## ordered TiSe1.5Te0.5 (No. 160)
HSE06 results
remark: doubtful
calculated smallest direct gap: 0.877 eV

## Cu4Co3IrTe8 (No. 166)
SevenNet-l3i5 (machine-learned potential) results
volume: 24 Å³/atom

## GeGa2Se4, 2D form
HSE06 results
calculated band gap: 0.0 eV

## ordered Ta0.25Nb0.75As (No. 11), under 3 GPa pressure
PBEsol results
volume: 17 Å³/atom

## La3YLu2O9 (No. 156)
r2SCAN results
energy of formation: -3.8 eV/atom

## AgMn2SbTe4 (No. 121)
PBEsol results
remark: not the ground state
elastic constant C11: 44.03 GPa
elastic constant C12: 33.08 GPa
elastic constant C13: 31.69 GPa
elastic constant C33: 40.80 GPa
elastic constant C44: -1.78 GPa
largest spin moment on one atom: 4.251 μB

## ScBiH2ClI3 (No. 156)
HSE06+D3 results
volume: 25 Å³/atom

## Mn3Sn (No. 223)
PET-OMat-S (machine-learned potential) results
remark: not the ground state
longitudinal speed of sound in a polycrystal: 3.462 km/s
transverse speed of sound in a polycrystal: 1.693 km/s
elastic Debye temperature: 229.7 K

## Ir4Zn3Sn (I4/mmm)
HSE06 results
remark: without LO-TO splitting
top optical phonon: 238 cm-1

## InNi5 (P-62m)
PBEsol results
density of states within about 0.2 eV of the Fermi level: 1.393 states/eV per atom
spin polarisation near the Fermi level: -51.77 %
largest spin moment on one atom: 0.341 μB

## MnPtNiGa (No. 216), under 8 GPa pressure
PBEsol results
lattice constant a: 5.875 Å
density: 12.39 g/cm³
mean distance to the nearest neighbour: 2.544 Å
shortest distance from Ni to its first shell of neighbours: 2.544 Å
longest distance from Ni to its first shell of neighbours: 2.544 Å
change in volume: -3.773 %

## Ti2NiLi5 (I4/mmm)
r2SCAN+rVV10 results
energy of formation: 0.3 eV/atom

## Al3B4N7 (No. 160), +1% strain along [11-20], no Poisson relaxation
PBEsol results
hole mass (harmonic mean over directions): 1.055 m_e
energy relative to the unstrained cell: 1.072 meV/atom
uniaxial stress, positive in tension: 4.652 GPa

## FeCo4Pt (No. 216)
HSE06 results
density of states within about 0.2 eV of the Fermi level: 0.504 states/eV per atom
spin polarisation near the Fermi level: -52.37 %
largest spin moment on one atom: 3.406 μB

## MgMnF6 (No. 149)
MACE-MPA-0 (machine-learned potential) results
elastic constant C44: 47.06 GPa
Poisson's ratio (Hill average): 0.220
longitudinal speed of sound in a polycrystal: 5.541 km/s
transverse speed of sound in a polycrystal: 3.318 km/s
elastic Debye temperature: 476.1 K

## Sr3Mg4La (P4/mmm), on the lattice of Ba3Mg4La
PBEsol results
density of states within about 0.2 eV of the Fermi level: 1.050 states/eV per atom

## RbLiPtF6 (P-31m)
HSE06 results
remark: doubtful: it includes the strain energy of another functional's geometry
energy relative to the P312 order: 731.9 meV/atom

## Au3InSbBi (No. 11)
PBEsol results
lattice constant a: 7.104 Å
lattice constant b: 4.325 Å
lattice constant c: 8.894 Å
density: 12.74 g/cm³
mean distance to the nearest neighbour: 2.791 Å
β of the conventional cell: 98.69 °

## In3B3PSb5 (No. 25)
PBEsol results
remark: doubtful
refractive index at 193 nm: 0.608

## C5H5Br3GaN (No. 14)
LDA results
volume: 14 Å³/atom
expt.: volume = 16.45 Å³/atom (123 K, diffraction)

## Hf4CuAl (No. 123), in the unit cell of Ti4CuAl
AM05 results
density of states within about 0.2 eV of the Fermi level: 0.681 states/eV per atom

## Mn5AlSi4 (P4/mmm)
r2SCAN results
remark: doubtful
spin polarisation near the Fermi level: -7.30 %

## UGe2 (No. 65)
PBEsol results
density of states within about 0.2 eV of the Fermi level: 1.677 states/eV per atom
spin polarisation near the Fermi level: 55.21 %
largest spin moment on one atom: 1.363 μB
expt.: ordered moment = 1.4 μB (orthorhombic, for U, quoted from earlier experiment)

## ZrRuFePb (No. 216)
MS2 results
calculated band gap: 0.4 eV

## FeAl (R-3m)
AM05 results
remark: not the ground state
density of states within about 0.2 eV of the Fermi level: 0.685 states/eV per atom
mean Fermi velocity: 3.842 10⁵ m/s
spin polarisation near the Fermi level: -41.81 %
largest spin moment on one atom: 1.990 μB
expt.: FeAl (Pm-3m): ordered moment = 0 μB (for Fe)

## 2H-WSe2 (No. 194), shear strain of +1.12% between the [1-100] and [11-20] directions
HSE06+BSE results
median energy of the optical transitions: 3.912 eV

## Au3AgIn4 (No. 146)
SevenNet-l3i5 (machine-learned potential) results
remark: without LO-TO splitting
top optical phonon: 128 cm-1

## TaF5 (No. 85)
HSE06+D3 results
mean electron mass: 2.55 m_e

## LaZr2Pb (No. 63)
PBEsol results
energy of formation: -0.3 eV/atom

## ordered CsSn0.5Ge0.5I3 (No. 160), uniaxial strain ∥ [11-20]: -2%
PET-MAD-S 1.6 (machine-learned potential) results
remark: doubtful: the cells may differ in a second way, such as a distortion that only some of them made, so their differences needn't come from the stated change
energy relative to the unstrained cell: -2.532 meV/atom
uniaxial stress, positive in tension: -0.280 GPa

## Hf3Sb4 (No. 139)
r2SCAN results
density of states within about 0.2 eV of the Fermi level: 0.456 states/eV per atom

## Ti3VCN (Amm2)
MACE-MPA-0 (machine-learned potential) results
lowest optical phonon at the zone centre (negative if imaginary): 88.02 cm⁻¹